DFT results

1. ZrNb3Mo2N6 (space group P3m1), -1.2% biaxial strain in the (0001) plane: PET-OMAD-S (machine-learned potential) atomic volume 10.4 Å^3/atom
2. zinc-blende ZnO: LDA atomic volume 11.5 Å^3/atom; vs measured: ZnO (P63mc): volume = 11.80 Å³/atom (diffraction)
3. L11 CuNi, -1.5% uniaxial deformation along [0001]: PET-OMat-S (machine-learned potential) atomic volume 11.1 Å^3/atom
4. PbInPt5 (space group P4/mmm): vdW-DF-cx atomic volume 18.2 Å^3/atom
5. NiAs-type MoN (space group P63/mmc), biaxial ε_∥ = +1%, (0001) plane: PBE+rVV10L atomic volume 10.1 Å^3/atom; vs measured: unstrained MoN (P63mc): volume = 10.01 Å³/atom (diffraction)
6. WNbSe4 (space group P-6m2), biaxial ε_∥ = +1.2%, (0001) plane: PBE+D3(BJ) atomic volume 20.8 Å^3/atom
7. SbOH (space group Fddd), under an applied pressure of 9 GPa: PET-OMAD-S (machine-learned potential) (remark: doubtful: it relaxed to a cell whose proportions differ from the given one's by over 8%) atomic volume 12.1 Å^3/atom
8. Ge3SSeTe (space group Cm), +1.6% uniaxial deformation along [001]: PBE atomic volume 25.2 Å^3/atom
9. Ga3PAs2 (space group Cm): PBE+D3(BJ) atomic volume 22.3 Å^3/atom
10. NiAs-type TiAs, biaxial ε_∥ = +1.6%, (0001) plane: r2SCAN atomic volume 17.9 Å^3/atom
11. corundum-type In2S3, biaxial ε_∥ = +1%, (10-10) plane: PET-OMat-S+D3(BJ) (machine-learned potential) atomic volume 22.4 Å^3/atom; vs measured: unstrained In2S3 (R-3c): volume = 21.83 Å³/atom (diffraction)
12. Co2Cs3F9 (space group P63/mmc): PBE+U atomic volume 19.2 Å^3/atom